First-principles data

Q: What does PBEsol give for a film with its surfaces parallel to the (100) planes of InBaP (slab thickness of about 8 Å, surface indexed in the ordered cell)?
A: The unit-cell parameter a is 4.953 Å, the lattice parameter b is 9.322 Å, the nearest-neighbor distance averaged over all atoms is 2.666 Å and the thickness t measured between outermost atomic centres is 5.795 Å.

Task: estimate the r2SCAN result for tetragonal Ti5HfC3N3 (space group P4mm).
Answer: unit-cell parameter a 3.080 Å and c 12.96 Å

Q: What does r2SCAN give for Cu substituting for Ni in Ni2Mn3O8 (space group C2/m) (1 in 8)?
A: The unit-cell parameter a is 9.326 Å, the lattice parameter b is 5.655 Å, the c is 4.858 Å, the ⟨d⟩ from the doped site to its 5 NNs is 2.006 Å and the change in cell volume per atom is 0.319 %.

Q: What does r2SCAN give for Sn incorporated on the Ag sublattice in tetragonal AlAgTe2 (space group I-42d) (on 1 of 8 sublattice sites)?
A: The unit-cell parameter a is 6.511 Å, the c is 11.91 Å, the ⟨d⟩ from the doped site to its 4 NNs is 3.055 Å and the change in cell volume per atom is 2.679 %.

Task: estimate the r2SCAN result for Si incorporated on the Ga sublattice (next to 2 As, 1 P and 1 Sb) in monoclinic Ga6PAs3Sb2 (space group C2) (on 1 of 24 sublattice sites).
Answer: unit-cell parameter a 5.798 Å, lattice parameter b 17.36 Å, c 5.793 Å, ⟨d⟩ from the doped site to its 4 NNs 2.441 Å and change in cell volume per atom 0.450 %

Q: What does r2SCAN give for Sn incorporated on the Nb sublattice in cubic Mo5Nb3 (space group Im-3m) (on 1 of 12 sublattice sites)?
A: The unit-cell parameter a is 6.412 Å, the ⟨d⟩ from the doped site to its 8 NNs is 2.827 Å and the change in cell volume per atom is 0.518 %.

Q: What does r2SCAN give for CaSnS2 (space group P4/mmm)?
A: The unit-cell parameter a is 4.074 Å, the c is 5.767 Å, the ρ_calc is 3.866 g/cm3, the nearest-neighbor distance averaged over all atoms is 2.881 Å and the mean bond length at the S site for 6-fold coordination is 2.882 Å.

Q: What does r2SCAN+D3(BJ) give for Pt substituting for Ge in orthorhombic CuGeO3 (space group Pmma) (1 in 8) (remark: not the ground state)?
A: The unit-cell parameter a is 7.926 Å, the lattice parameter b is 3.001 Å, the c is 4.895 Å, the ⟨d⟩ from the doped site to its 4 NNs is 1.957 Å and the change in cell volume per atom is -0.780 %.

Task: estimate the HSE06 result for Re substituting for Sc in thortveitite (Sc2Si2O7) (space group C2/m) (1 in 8).
Answer: unit-cell parameter a 6.485 Å, lattice parameter b 8.483 Å, c 4.697 Å, ⟨d⟩ from the doped site to its 6 NNs 2.103 Å and change in cell volume per atom -0.108 %

Q: What does r2SCAN give for Mn incorporated on the Ru sublattice in tetragonal Al3Co2Ru (space group P4/mmm) (on 1 of 4 sublattice sites) (remark: doubtful)?
A: The unit-cell parameter a is 2.900 Å, the c is 8.626 Å, the ⟨d⟩ from the doped site to its 8 NNs is 2.601 Å and the change in cell volume per atom is 0.730 %.

Q: What does r2SCAN+rVV10 give for Bi incorporated on the Ti sublattice in trigonal MnTiTe4 (space group P-3m1) (on 1 of 4 sublattice sites)?
A: The unit-cell parameter a is 3.979 Å, the c is 12.28 Å, the ⟨d⟩ from the doped site to its 6 NNs is 3.003 Å and the change in cell volume per atom is 3.567 %.

Task: estimate the HSE06 result for Ag substituting for Ca (6-fold site) in Ca3TeO6 (space group P21/c) (1 in 12).
Answer: unit-cell parameter a 5.526 Å, lattice parameter b 5.758 Å, c 9.804 Å, ⟨d⟩ from the doped site to its 6 NNs 2.324 Å and change in cell volume per atom -0.223 %

Q: What does r2SCAN give for rhombohedral Sn2CdPb2S5 (space group R-3m)?
A: The unit-cell parameter a is 4.114 Å, the c is 50.17 Å, the ρ_calc is 6.264 g/cm3, the nearest-neighbor distance averaged over all atoms is 2.885 Å and the shortest interatomic contact is 2.788 Å.

Q: What does PBEsol give for tetragonal TiAg2MgSe4 (space group I-4)?
A: The unit-cell parameter a is 5.920 Å, the c is 11.53 Å, the ρ_calc is 4.961 g/cm3, the nearest-neighbor distance averaged over all atoms is 2.470 Å and the shortest interatomic contact is 2.395 Å.

Task: estimate the HSE06 result for Cu2HgGeS3Te (space group Cm).
Answer: unit-cell parameter a 8.093 Å, lattice parameter b 8.007 Å, c 6.736 Å, ρ_calc 5.842 g/cm3, nearest-neighbor distance averaged over all atoms 2.350 Å and conventional unit cell angle β 125.6 degrees

Task: estimate the r2SCAN result for S substituting for Te (site 2 of 3) in PtPd2Te6 (space group P-3m1) (1 in 24).
Answer: unit-cell parameter a 4.050 Å, c 15.78 Å, ⟨d⟩ from the doped site to its 3 NNs 2.514 Å and change in cell volume per atom -1.192 %

Task: estimate the r2SCAN+rVV10 result for HfSe3 (space group P21/m).
Answer: unit-cell parameter a 5.405 Å, lattice parameter b 3.727 Å and c 9.460 Å
Experiment gives HfSe3 (P21/m) a = 5.379 Å (295 K, powder X-ray diffraction, on the paper's own axes).

Q: What does r2SCAN give for tetragonal ordered In0.5Al0.5S (space group I4/mcm)?
A: The unit-cell parameter a is 7.906 Å, the c is 5.841 Å, the ρ_calc is 3.747 g/cm3, the nearest-neighbor distance averaged over all atoms is 2.423 Å and the shortest interatomic contact is 2.257 Å.

Task: estimate the r2SCAN result for Ag incorporated on the Mg sublattice (site 3 of 4) in rhombohedral Zn3Mg4O7 (space group R3m) (x_Ag = 8.33%).
Answer: unit-cell parameter a 3.010 Å, c 51.57 Å, ⟨d⟩ from the doped site to its 6 NNs 2.260 Å and change in cell volume per atom 1.928 %

Q: What does r2SCAN give for In4Ga3As6Sb (space group Cm)?
A: The unit-cell parameter a is 7.337 Å, the lattice parameter b is 4.236 Å and the c is 24.40 Å.

Q: What does r2SCAN give for N substituting for O (4-fold site) in Y6BiO12 (space group R-3) (8.33% N)?
A: The unit-cell parameter a is 10.14 Å, the c is 9.311 Å, the ⟨d⟩ from the doped site to its 4 NNs is 2.155 Å and the change in cell volume per atom is -0.011 %.

Q: What does r2SCAN give for tetragonal ordered Ba0.5Sr0.25Ca0.25 (space group P4mm)?
A: The unit-cell parameter a is 4.971 Å, the c is 9.248 Å, the ρ_calc is 2.924 g/cm3, the nearest-neighbor distance averaged over all atoms is 4.146 Å and the shortest interatomic contact is 4.086 Å.

Task: estimate the r2SCAN result for Al substituting for In in InGa3Sb4 (space group P3m1) (1 in 4).
Answer: unit-cell parameter a 4.381 Å, c 14.46 Å, ⟨d⟩ from the doped site to its 4 NNs 2.660 Å and change in cell volume per atom -1.632 %

Task: estimate the r2SCAN result for Al incorporated on the Zn sublattice in orthorhombic ZnCd3SSe3 (space group Amm2) (on 1 of 4 sublattice sites).
Answer: unit-cell parameter a 4.214 Å, lattice parameter b 8.453 Å, c 12.00 Å, ⟨d⟩ from the doped site to its 4 NNs 2.440 Å and change in cell volume per atom 1.316 %

Task: estimate the r2SCAN result for Mo substituting for Zr in Zr2V3Al (space group R-3m) (12.5% Mo).
Answer: unit-cell parameter a 5.044 Å, c 13.50 Å, ⟨d⟩ from the doped site to its 16 NNs 3.024 Å and change in cell volume per atom -2.156 %

Q: What does r2SCAN give for hexagonal Ga3PdSc2 (space group P63/mmc)?
A: The unit-cell parameter a is 5.292 Å, the c is 8.396 Å, the ρ_calc is 6.614 g/cm3, the nearest-neighbor distance averaged over all atoms is 2.743 Å and the shortest interatomic contact is 2.588 Å.

Task: estimate the HSE06 result for 2H-AlCuO2 (space group P63/mmc).
Answer: unit-cell parameter a 2.855 Å and c 11.29 Å
In the lab, it shows a = 2.863, c = 11.314 Å.

Task: estimate the r2SCAN result for As substituting for Te (site 3 of 4) in MgCd3Te4 (space group Cm) (1 in 24).
Answer: unit-cell parameter a 17.07 Å, lattice parameter b 4.594 Å, c 7.978 Å, ⟨d⟩ from the doped site to its 4 NNs 2.600 Å and change in cell volume per atom -0.952 %

Task: estimate the r2SCAN result for W incorporated on the Ti sublattice (14-fold site) in tetragonal AlInCu2Ni2Ti2 (space group P-4m2) (on 1 of 8 sublattice sites).
Answer: unit-cell parameter a 4.240 Å, c 6.053 Å, ⟨d⟩ from the doped site to its 14 NNs 2.802 Å and change in cell volume per atom -0.201 %

Q: What does r2SCAN give for Ru incorporated on the Fe sublattice (site 2 of 2) in rhombohedral SnTlFe2O6 (space group R3) (on 1 of 8 sublattice sites) (remark: doubtful)?
A: The unit-cell parameter a is 5.384 Å, the c is 14.07 Å, the ⟨d⟩ from the doped site to its 6 NNs is 2.051 Å and the change in cell volume per atom is -0.008 %.

Q: What does r2SCAN give for rhombohedral AlIn6P6As (space group R3m)?
A: The unit-cell parameter a is 4.151 Å and the c is 71.30 Å.

Q: What does r2SCAN give for β-ZrSi?
A: The unit-cell parameter a is 3.770 Å, the lattice parameter b is 9.943 Å and the c is 3.760 Å.
Experimentally, ZrSi (Cmcm) has a = 3.764, b = 9.917, c = 3.748 Å (diffraction, on the paper's own axes).